When Cd2Zn2Se3Te (Pm) (+6.75% shear strain between [001] and [010]) is calculated with DFT (PBEsol) (remark: without LO-TO splitting), the highest zone-center phonon is 210 cm-1.
When Pt4Pd3Si (I4/mmm) is calculated with DFT (r2SCAN) (remark: without LO-TO splitting), the highest zone-center phonon is 250 cm-1.
We ran DFT (r2SCAN) on Hg3S2Se (P-4m2) and found that its formation energy is -0.23 eV/atom.
We ran r2SCAN+rVV10 on GaBP2 (P-4m2) (remark: doubtful: it includes the strain energy of another functional's geometry) and found that its formation energy is -0.27 eV/atom.
When half-Heusler ZrPdSn is calculated with hybrid DFT (HSE06), the volume is 21.2 Å³/atom. As measured, it has a volume of 21.05 Å³/atom (diffraction).
We ran HISS on Nb5C2N3 (P-6m2) and found that its volume is 10.8 Å³/atom.
When Be6S5O (P31m) (+1.6% biaxial strain in the (0001) plane) is calculated with DD-r2SCANH, the calculated band gap is 5.28 eV.
We ran DFT (PBEsol) on InAl3P3Bi (P3m1) (at 1.5 GPa) and found that its volume is 23.6 Å³/atom.
When VTlF3 (Pm-3m) is calculated with DFT (r2SCAN), the formation energy is -2.63 eV/atom.
We ran DFT (PBEsol) on ReAlSn (P4/nmm) and found that its lowest optical phonon at the zone centre (negative if imaginary) is 103.0 cm⁻¹.
When Sr4HfPbO8 (P2/m) (+6.75% shear strain between [001] and [010]) is calculated with PET-MAD-S 1.6 (machine-learned potential), the energy relative to the unstrained cell is 13.69 meV/atom and the shear stress is 4.260 GPa.
When ScAgO (P4/nmm) is calculated with AM05 (remark: without LO-TO splitting), the highest zone-center phonon is 589 cm-1.
We ran WC on MgYPdAu (F-43m) and found that its calculated band gap is 0.00 eV.
When Hf2MoC3 (P-3m1) is calculated with PET-OMat-S (machine-learned potential), the volume is 11.7 Å³/atom.
When BNbO4 (I-4) is calculated with LDA+U (remark: doubtful), the hole mass (harmonic mean over directions) is 1.954 m_e.
When MgNi3S4 (P-43m) is calculated with DFT (PBEsol), the Poisson's ratio (Hill average) is 0.299, the longitudinal speed of sound in a polycrystal is 4.603 km/s, the transverse speed of sound in a polycrystal is 2.464 km/s and the elastic Debye temperature is 322.6 K.
We ran hybrid DFT (HSE06) on TaV2SiC4 (P3m1) (-1% biaxial strain in the (10-10) plane) and found that its density of states within about 0.2 eV of the Fermi level is 0.411 states/eV per atom, its energy relative to the unstrained cell is 2.844 meV/atom and its mean in-plane stress, positive in tension is -4.003 GPa.
When SrPbP (P4/nmm) is calculated with optB88-vdW, the density of states within about 0.2 eV of the Fermi level is 0.282 states/eV per atom.
We ran PET-OMAD-S+D3(BJ) (machine-learned potential) on In2Ga2AlAs5 (Imm2) (remark: without LO-TO splitting) and found that its highest zone-center phonon is 359 cm-1.
When TiMoS2Te2 (P3m1) (+4.5% shear strain between [11-20] and [0001]) is calculated with r2SCAN+rVV10, the density of states within about 0.2 eV of the Fermi level is 0.244 states/eV per atom.
We ran SevenNet-0 (machine-learned potential) on NbRhPtPd (I-4m2) and found that its bulk modulus is 226 GPa.
When ZnGePAs (I212121) is calculated with PET-OMAD-S (machine-learned potential), the mean lattice thermal conductivity at 300 K is 18.75 W/(m K) and the mean lattice thermal conductivity at 300 K with a single isotope of each element is 19.52 W/(m K).
We ran PET-OMAD-S (machine-learned potential) on Li2MgHgAs2 (P-4m2) and found that its bulk modulus is 51 GPa.
When Al2NP (P3m1) (at 1.5 GPa) is calculated with DFT (r2SCAN) (remark: without LO-TO splitting), the highest zone-center phonon is 783 cm-1.